Calculated properties

Calculations on Cd6S3Se2Te (Cm) (-0.5% uniaxial strain along [100]) with Stillinger-Weber (force field) yield a cell volume per atom of 27.1 Å^3/atom. With SevenNet-0 (machine-learned potential), we obtain for InGaAl2O6 (R32, #155) (R32 ordering, 100% unlike pairs) a cell volume per atom of 10.2 Å^3/atom. With PBE, we obtain for HfNbO4 (P21, #4) a cell volume per atom of 11.3 Å^3/atom. With MACE-MPA-0+D3(BJ) (machine-learned potential), we obtain for ordered Zn0.5Cd0.5Te (P-4m2, #115) a cell volume per atom of 31.7 Å^3/atom. With MACE-MPA-0 (machine-learned potential), we obtain for zinkosite (ZnSO4) a cell volume per atom of 12.1 Å^3/atom. Experiment gives it a volume of 11.55 Å³/atom (diffraction). With PET-OMat-S (machine-learned potential), we obtain for Sr2ZrVO6 (P4/mmm, #123) a cell volume per atom of 13.4 Å^3/atom. Calculations on Ba2SiN2Cl2 (C2/m, #12) with SevenNet-0 (machine-learned potential) yield a cell volume per atom of 26.6 Å^3/atom. Calculations on Na2CuScF6 (Fm-3m, #225) with PET-MAD-S 1.6 (machine-learned potential) yield a cell volume per atom of 14.1 Å^3/atom. With r2SCAN, we obtain for SnGe (P2/c) a cell volume per atom of 23.2 Å^3/atom. Calculations on ordered Mg0.5Zn0.5Te (Cm, #8) with SevenNet-0 (machine-learned potential) yield a cell volume per atom of 31.9 Å^3/atom. With PBE, we obtain for Hf4WC5 (R-3m, #166) a cell volume per atom of 11.9 Å^3/atom. With LDA, we obtain for LaNiSi (I41md, #109) (under biaxial strain of -1% in the (001) plane) a cell volume per atom of 19.0 Å^3/atom.